Simulation summary

## orthorhombic TiSnS₄ (space group Pnc2)
DFT (r2SCAN) results
electronic DOS in a window of about ±0.4 eV centered on the Fermi energy: 0.139 states/eV per atom

## CaZnSi (space group P63/mmc), Ni substituting for Zn, 1 in 8
hybrid DFT (HSE06) results
electronic DOS in a window of about ±0.4 eV centered on the Fermi energy: 0.205 states/eV per atom

## tetragonal Mo₃Pt₂Cu₃ (space group P4̄m2), neutral Mo on the Cu site (next to 4 Cu, 4 Mo and 4 Pt), 32-atom cell
DFT (r2SCAN) results
electronic DOS in a window of about ±0.4 eV centered on the Fermi energy: 0.587 states/eV per atom

## trigonal Ru₂CoAl₃ (space group P3̄m1), Ag on the Ru site, 1 in 12
vdW-DF2 results
electronic DOS in a window of about ±0.4 eV centered on the Fermi energy: 0.579 states/eV per atom

## tetragonal MgPd₂Ga (space group P4/mmm), neutral Ga-site vacancy, 32-atom cell
DFT (r2SCAN) results
electronic DOS in a window of about ±0.4 eV centered on the Fermi energy: 0.368 states/eV per atom

## trigonal Ti₈C₃P₂N₃ (space group P3̄m1), S on the P site, 25% S
MS-PBEl results
electronic DOS in a window of about ±0.4 eV centered on the Fermi energy: 0.301 states/eV per atom

## tetragonal PdNiZn₅ (space group P4/mmm), Au on the Zn site (14-fold site), 1 in 20
HSE12s results
electronic DOS in a window of about ±0.4 eV centered on the Fermi energy: 0.288 states/eV per atom

## rhombohedral Hf₃Zr₂CN₄ (space group R3m), neutral N-site vacancy (site 2 of 4), 30-atom cell
DFT (r2SCAN) results
electronic DOS in a window of about ±0.4 eV centered on the Fermi energy: 0.282 states/eV per atom

## orthorhombic MnAl₆, Cd on the Al site (site 1 of 3), 1 in 36
r2SCAN+rVV10 results
electronic DOS in a window of about ±0.4 eV centered on the Fermi energy: 0.339 states/eV per atom

## Tl5In3C6 (space group Pm)
DFT (r2SCAN) results
electronic DOS in a window of about ±0.4 eV centered on the Fermi energy: 0.155 states/eV per atom

## tetragonal ZrTaNi₂Ge₄ (space group P4mm)
DFT (r2SCAN) results
remark: doubtful: a missing or small moment may come from starting with too little spin, or none
electronic DOS in a window of about ±0.4 eV centered on the Fermi energy: 0.601 states/eV per atom

## tetragonal Ca₂MgAg₃Al₄ (space group P4̄m2)
DFT (PBEsol) results
electronic DOS in a window of about ±0.4 eV centered on the Fermi energy: 0.500 states/eV per atom

## trigonal Mg₆ZnAl (space group P3m1), neutral Zn on the Mg site (site 2 of 2), 72-atom cell
DFT (r2SCAN) results
electronic DOS in a window of about ±0.4 eV centered on the Fermi energy: 0.364 states/eV per atom

## triclinic Ag₂Sn₃GeTe₆ (space group P1̄), neutral Ge on the Te site (next to 2 Ag, 1 Ge and 3 Sn), 36-atom cell
SOGGA results
electronic DOS in a window of about ±0.4 eV centered on the Fermi energy: 0.384 states/eV per atom

## tetragonal V₄Ni₅ (space group I4/mmm)
N12 results
electronic DOS in a window of about ±0.4 eV centered on the Fermi energy: 1.208 states/eV per atom

## tetragonal ScRuRh₂B (space group P4/mmm), neutral Ru-site vacancy, 30-atom cell
hybrid DFT (HSE06) results
electronic DOS in a window of about ±0.4 eV centered on the Fermi energy: 0.406 states/eV per atom

## CrZrTaC3 (space group Imm2), S substituting for C (site 1 of 3), 1 in 15
DFT (PBEsol) results
electronic DOS in a window of about ±0.4 eV centered on the Fermi energy: 0.432 states/eV per atom
degree of spin polarisation around EF: 18.74 %
net spin magnetic moment per cell: 8.024 Bohr magnetons
maximum local spin moment: 1.872 Bohr magnetons

## AlB2-type chromium diboride (space group P6/mmm)
hybrid DFT (HSE06) results
electronic DOS in a window of about ±0.4 eV centered on the Fermi energy: 0.173 states/eV per atom
degree of spin polarisation around EF: 16.20 %
maximum local spin moment: 2.434 Bohr magnetons
observed: ordered moment 0.5 μB (for Cr, in a cycloidal order, by neutron scattering, on a very thin sample)

## tetragonal Pd₆NiAg (space group P4/mmm), neutral Pd on the Ag site, 32-atom cell
HSEsol results
electronic DOS in a window of about ±0.4 eV centered on the Fermi energy: 0.483 states/eV per atom
degree of spin polarisation around EF: -53.48 %
net spin magnetic moment per cell: 13.19 Bohr magnetons
maximum local spin moment: 1.440 Bohr magnetons

## Sc8CS4 (space group R-3m)
TM results
electronic DOS in a window of about ±0.4 eV centered on the Fermi energy: 0.563 states/eV per atom

## MAX-phase V₂GaC, Pb on the Ga site, 1 in 8
SCAN+rVV10 results
electronic DOS in a window of about ±0.4 eV centered on the Fermi energy: 0.600 states/eV per atom

## hexagonal Zr₄GaC₂P (space group P6̄m2), Sn on the Ga site, 1 in 4
BEEF-vdW results
electronic DOS in a window of about ±0.4 eV centered on the Fermi energy: 0.390 states/eV per atom

## rhombohedral Sr₄Ag (space group R3̄m), Au on the Ag site, 1 in 7
DFT (r2SCAN) results
electronic DOS in a window of about ±0.4 eV centered on the Fermi energy: 1.010 states/eV per atom

## A15 Nb3Pt (space group Pm-3n), Mn substituting for Pt, 1 in 8
hybrid DFT (HSE06) results
electronic DOS in a window of about ±0.4 eV centered on the Fermi energy: 0.731 states/eV per atom